Simulation summary

Within rev-vdW-DF2, alpha-MoO$_3$ (+1.6% biaxial strain in the (010) plane) is found to have a cell volume per atom of 13 Å³/atom. As measured, unstrained MoO3 (Pnma) has a volume of 12.69 Å³/atom (diffraction).
Within DFT-LDA, triclinic C$_6$H$_8$O$_4$ in P1 (at 1 GPa) (remark: doubtful) is found to have a conduction-band effective mass of 2.45 m0.